Calculated properties

Task: estimate the r2SCAN result for monoclinic Ac4BiO4Br (space group C2/m, monoclinic).
Answer: formation energy from the elements -3.11 eV/atom

Task: estimate the r2SCAN result for orthorhombic CaAlSi (space group Pnma, orthorhombic).
Answer: formation energy from the elements -0.40 eV/atom

Q: What does r2SCAN give for NaBr2 (space group C2/m)?
A: The formation energy from the elements is -1.18 eV/atom.

Task: estimate the r2SCAN+rVV10 result for InVCl3 (space group P63/mmc).
Answer: formation energy from the elements -1.46 eV/atom

Task: estimate the PBE result for tetragonal La5Pt2Ge (space group I4/mcm, tetragonal) (no spin).
Answer: formation energy from the elements -0.83 eV/atom

Q: What does r2SCAN+rVV10 give for Gd2MoO6 (space group Ccce)?
A: The formation energy from the elements is -3.19 eV/atom.

Task: estimate the HSE06 result for rhombohedral CaSn(BO3)2 (space group R-3, rhombohedral).
Answer: formation energy from the elements -2.50 eV/atom

Q: What does r2SCAN give for tetragonal ThFe12 (space group I4/mmm, tetragonal)?
A: The formation energy from the elements is 0.02 eV/atom.

Task: estimate the r2SCAN+rVV10 result for cubic CuIn5Se4S4 (space group F-43m, cubic).
Answer: formation energy from the elements -0.68 eV/atom

Task: estimate the r2SCAN+rVV10 result for rhombohedral Rb2K4SbP (space group R-3m, rhombohedral).
Answer: formation energy from the elements -0.45 eV/atom

Q: What does r2SCAN+rVV10 give for rhombohedral CrVS3 (space group R3c, rhombohedral)?
A: The formation energy from the elements is -1.12 eV/atom.

When PdF3 (R-3) is measured, the formation enthalpy is -482 kJ/mol.
Q: What does r2SCAN give for tetragonal palladium trifluoride (PdF3) (space group P42nm, tetragonal)?
A: The formation energy from the elements is -1.45 eV/atom.